[MACE-MPA-0 (machine-learned potential)] AlPOTeSe₂ (No. 1): bulk modulus K = 23 GPa
[r²SCAN] ScZr₃Al₂ (No. 115): basal-plane resistivity due to electron-phonon scattering at 300 K = 50.25 μΩ·cm, c-axis ρ_e-ph at 300 K = 75.00 μΩ·cm, dimensionless electron–phonon coupling λ_el-ph = 0.414, electron mean free path at 300 K = 3.956 nm
[SevenNet-l3i5 (machine-learned potential)] CoRh₂Ir (No. 119): volume = 13 Å³ per atom
[HSE06] RuCuZn₂ (No. 123) (remark: without LO-TO splitting): highest optical phonon frequency at Γ = 256 cm-1
[r²SCAN] PbGe₂S₂Se (No. 36): E_f = -0.3 eV atom⁻¹
[r²SCAN] ordered Cd₀.₅Hg₀.₂₅Mg₀.₂₅S (No. 25): directionally averaged hole effective mass (harmonic mean) = 0.707 mₑ
[LDA] Ir₃Zn (No. 123): electronic DOS in a window of about ±0.2 eV centered on the Fermi energy = 0.689 states/eV per atom, ⟨v_F⟩ = 5.107 10⁵ m/s
[HSE06] CdGaSbSe (No. 160), -1% isotropic strain within the (0001) plane: theoretical lowest direct bandgap = 0.885 eV, strain energy = 2.214 meV atom⁻¹, mean in-plane normal stress in the tension-positive convention = -1.098 GPa
[r²SCAN] TiTa₂W₅ (No. 139): theoretical electronic band gap = 0.0 eV
[MACE-MPA-0 (machine-learned potential)] MgC₂ (No. 136), +0.8% isotropic strain within the (110) plane: strain energy = 1.119 meV atom⁻¹, mean in-plane normal stress in the tension-positive convention = 1.710 GPa
[SevenNet-0 (machine-learned potential)] TaIr₃ (No. 194): E_f = -0.7 eV atom⁻¹
[TM] Cs2SnCl4IBr (I4mm): electron effective mass m* = 0.42 mₑ
[MS1] Sc6Al2CN (Fm-3m), +2.4% uniaxial strain along [111], other dimensions held: electronic DOS in a window of about ±0.2 eV centered on the Fermi energy = 0.331 states/eV per atom, strain energy = 5.741 meV atom⁻¹, uniaxial tensile stress (negative in compression) = 4.846 GPa
[r²SCAN] MgSc₂Se (No. 166): in-plane ρ_0 × λ (⊥ c) = 16.98 10⁻¹⁶ Ω m², c-axis resistivity scaling figure of merit (ρ_0λ) = 15.87 10⁻¹⁶ Ω m²
[PET-MAD-S 1.6 (machine-learned potential)] W5Ti3 (P-4m2): E_f = 0.0 eV atom⁻¹
[r²SCAN] KLaTi₂O₆ (No. 12), +1% axial strain in the [010] direction: static dielectric constant ε_0 = 18
[r²SCAN] MgCd2HgSe4 (Amm2): softest optical mode frequency at q = 0 (negative if unstable) = 21.99 cm-1
[mBEEF] Li₂SnF₆ (No. 162): theoretical electronic band gap = 6.3 eV
[PBEsol] Tl₂SnCd₂Te₄ (No. 12): directionally averaged hole effective mass (harmonic mean) = 0.263 mₑ, Hill shear modulus = 12.39 GPa, isotropic Young's modulus in the Voigt–Reuss–Hill (VRH) scheme = 32.09 GPa, Poisson's ratio from the Hill-averaged bulk and shear moduli = 0.295, polycrystalline longitudinal sound velocity = 2.412 km s⁻¹
[optB86b-vdW] Ra3Sr3Te2O4 (P-1): theoretical lowest direct bandgap = 1.647 eV
[PBEsol] YFe2Ga2C (P4/mmm), +1.5% biaxial strain in the (001) plane: softest optical mode frequency at q = 0 (negative if unstable) = 131.3 cm-1
[r²SCAN] CaMg₂WO₆ (No. 146): E_f = -2.8 eV atom⁻¹
[PBEsol] PbSe₂ (No. 205), -1.2% isotropic strain within the (111) plane: softest optical mode frequency at q = 0 (negative if unstable) = 10.23 cm-1
[HSE06] RbSrSbCl₆ (No. 149) (remark: without LO-TO splitting): highest optical phonon frequency at Γ = 244 cm-1
[r²SCAN] Sr₂Cu₂SSeF₂ (No. 99) (remark: without LO-TO splitting): highest optical phonon frequency at Γ = 317 cm-1
[PBEsol] HfZrO4 (Pmmn): softest optical mode frequency at q = 0 (negative if unstable) = 37.78 cm-1, lattice thermal conductivity at 300 K, averaged over x, y and z = 3.556 W m⁻¹ K⁻¹, average κ_L at 300 K (isotopically pure) = 3.561 W m⁻¹ K⁻¹
[r²SCAN] ScZrAl (No. 107): elastic tensor component C13 = 82.33 GPa, elastic tensor component C33 = 101.8 GPa, elastic tensor component C44 = 95.61 GPa, Poisson's ratio from the Hill-averaged bulk and shear moduli = 0.287, polycrystalline longitudinal sound velocity = 5.809 km s⁻¹, transverse elastic wave velocity in the polycrystal = 3.172 km s⁻¹
[PBEsol] 3R-CuAlO₂, +1.6% axial strain in the [112̄0] direction: softest optical mode frequency at q = 0 (negative if unstable) = 154.7 cm-1, average high-frequency dielectric constant = 5.694, isotropically averaged refractive index n(λ → ∞) = 2.386 [experimental value: unstrained CuAlO2 (R-3m): electronic permittivity 3.6 (single crystal, along c, refractive index from interference fringes)]
[HSE06] Ba2ScTaO6 (I4/m), on the lattice of Sr2ScTaO6: theoretical electronic band gap = 4.8 eV [experimental value: unstrained Ba2ScTaO6 (Fm-3m): band gap 4.66 eV (powder, diffuse reflectance)]
[r²SCAN] Sn2Ge5C (Cmm2), +0.8% biaxial strain in the (100) plane (remark: without LO-TO splitting): highest optical phonon frequency at Γ = 483 cm-1
[PBEsol] CsLiSO₄ (No. 216) (remark: without LO-TO splitting): highest optical phonon frequency at Γ = 1105 cm-1
[PBEsol+D3(BJ)] CsCaN₃O₆ (No. 146): volume = 15 Å³ per atom